DFT results

1. 3R-Lu2CCl2, pressurized to 1.5 GPa: HSE06+D3(BJ) average volume per atom 19.1 A^3/atom
2. Pd3Si2 (No. 166), -1.2% equibiaxial strain in (0001): r2SCAN average volume per atom 14.1 A^3/atom
3. Li2HfN2 (No. 164): vdW-DF2 average volume per atom 10.4 A^3/atom
4. WRuNi2 (No. 123): HSE06 average volume per atom 12.4 A^3/atom
5. vacancy-ordered double perovskite Cs2TeBr6 (Fm-3m): LDA average volume per atom 32.7 A^3/atom; vs measured: volume 35.71 Å³/atom (diffraction)
6. Pd5SnGe (No. 123): MACE-MPA-0 (machine-learned potential) average volume per atom 16.6 A^3/atom
7. SrLi2Te2 (I4/mmm): vdW-DF3-opt2 average volume per atom 26.3 A^3/atom
8. TaW2Si6 (No. 21): r2SCAN average volume per atom 13.7 A^3/atom
9. Co2Al2Si (No. 12): N12 average volume per atom 12.6 A^3/atom
10. Hg4AsP7 (P1): PBEsol average volume per atom 23.0 A^3/atom
11. AlB2N3 (No. 156), pressurized to 1.5 GPa: AM05 average volume per atom 7.3 A^3/atom
12. HgAlSe (No. 187): r2SCAN average volume per atom 28.1 A^3/atom
13. RbLiO (No. 129): LDA (remark: doubtful: it relaxed to a cell whose proportions differ from the given one's by over 8%) average volume per atom 14.3 A^3/atom; vs measured: RbLiO (Pnma): volume 17.11 Å³/atom (diffraction)
14. ordered VNiGe0.5Si0.5 (No. 99): PBEsol average volume per atom 12.4 A^3/atom
15. Au2AgZn (No. 123): PBEsol average volume per atom 16.1 A^3/atom
16. CsTiO6Cl (No. 149): LDA average volume per atom 14.7 A^3/atom